Crystal  Space group  Method  Remark  Result  observed
VAu4  I4/m  r²SCAN  -  maximum local moment m_max 2.40 Bohr magnetons; magnetisation μ0M 0.00 T; magnitude of the spin polarization at the Fermi level 0.00 %; lowest energy among non-FM spin configurations, referenced to FM -101 meV per magnetic atom  ordered moment 1 μB (for V, pulsed-field magnetization), saturation moment per atom 0.184 μB (Ni4Mo type)
VGe2  P6222  r²SCAN  -  maximum local moment m_max 0.44 Bohr magnetons; magnetisation μ0M 0.11 T; magnitude of the spin polarization at the Fermi level 34 %; lowest energy among non-FM spin configurations, referenced to FM 8 meV per magnetic atom  -
FeO  C2/c  r2SCAN+U+rVV10  -  maximum local moment m_max 3.39 Bohr magnetons; magnetisation μ0M 0.00 T; lowest energy among non-FM spin configurations, referenced to FM -52 meV per magnetic atom  FeO (Fm-3m): ordered moment 4.03 μB (for Fe, for the composition Fe₀.₉₉O, at 8 K, by neutron diffraction, on a powder)
Sr8V6O19  C2/m  r²SCAN  the magnetic order is undecided  maximum local moment m_max 1.00 Bohr magnetons; magnetisation μ0M 0.22 T; magnitude of the spin polarization at the Fermi level 100 %; lowest energy among non-FM spin configurations, referenced to FM -1 meV per magnetic atom  -
La8Ge5S  I-4  r²SCAN  the magnetic order is undecided  maximum local moment m_max 0.08 Bohr magnetons; magnetisation μ0M 0.05 T; magnitude of the spin polarization at the Fermi level 35 %; lowest energy among non-FM spin configurations, referenced to FM 2 meV per magnetic atom  -
CaLaFeTiO6  P21  r²SCAN  -  maximum local moment m_max 3.79 Bohr magnetons; magnetisation μ0M 0.00 T; lowest energy among non-FM spin configurations, referenced to FM -234 meV per magnetic atom  -
Li2OsO4  P-1  r2SCAN+rVV10  -  maximum local moment m_max 0.68 Bohr magnetons; magnetisation μ0M 0.00 T; lowest energy among non-FM spin configurations, referenced to FM -79 meV per magnetic atom  -
CeCu2Ge2  I4/mmm  r²SCAN  the magnetic order is undecided  maximum local moment m_max 0.89 Bohr magnetons; magnetisation μ0M 0.00 T; magnitude of the spin polarization at the Fermi level 0.00 %  ordered moment 1.04 μB (tetragonal, single crystal, for Ce, 1.5 K, neutron diffraction)
CePd5As  R-3  r²SCAN  -  maximum local moment m_max 0.88 Bohr magnetons; magnetisation μ0M 0.00 T; magnitude of the spin polarization at the Fermi level 0.00 %  -
VZn2Al  P4/mmm  r²SCAN  -  maximum local moment m_max 1.14 Bohr magnetons; magnetisation μ0M 0.00 T; magnitude of the spin polarization at the Fermi level 0.00 %; lowest energy among non-FM spin configurations, referenced to FM -11 meV per magnetic atom  -
ZnCrP2O7  P-1  HSE06  the magnetic order is undecided  maximum local moment m_max 3.11 Bohr magnetons; magnetisation μ0M 0.38 T; lowest energy among non-FM spin configurations, referenced to FM -1 meV per magnetic atom  -
Ba24Sr11AlO36  Pm  r2SCAN0  the magnetic order is undecided  maximum local moment m_max 0.05 Bohr magnetons; magnetisation μ0M 0.01 T  -
Ca3EuO4  P4/mmm  r2SCAN+rVV10  the magnetic order is undecided  maximum local moment m_max 6.57 Bohr magnetons; magnetisation μ0M 0.71 T; magnitude of the spin polarization at the Fermi level 88 %; lowest energy among non-FM spin configurations, referenced to FM 1 meV per magnetic atom  -
Ba2Ti6O13  C2/m  r²SCAN  -  maximum local moment m_max 0.28 Bohr magnetons; magnetisation μ0M 0.00 T; lowest energy among non-FM spin configurations, referenced to FM -13 meV per magnetic atom  -
Sc2CoZn  P4/mmm  r²SCAN  -  maximum local moment m_max 1.38 Bohr magnetons; magnetisation μ0M 0.00 T; magnitude of the spin polarization at the Fermi level 0.00 %; lowest energy among non-FM spin configurations, referenced to FM -12 meV per magnetic atom  -
FeCo4Ga  P3m1  r²SCAN  -  maximum local moment m_max 3.01 Bohr magnetons; magnetisation μ0M 1.67 T; magnitude of the spin polarization at the Fermi level 58 %; lowest energy among non-FM spin configurations, referenced to FM 82 meV per magnetic atom  -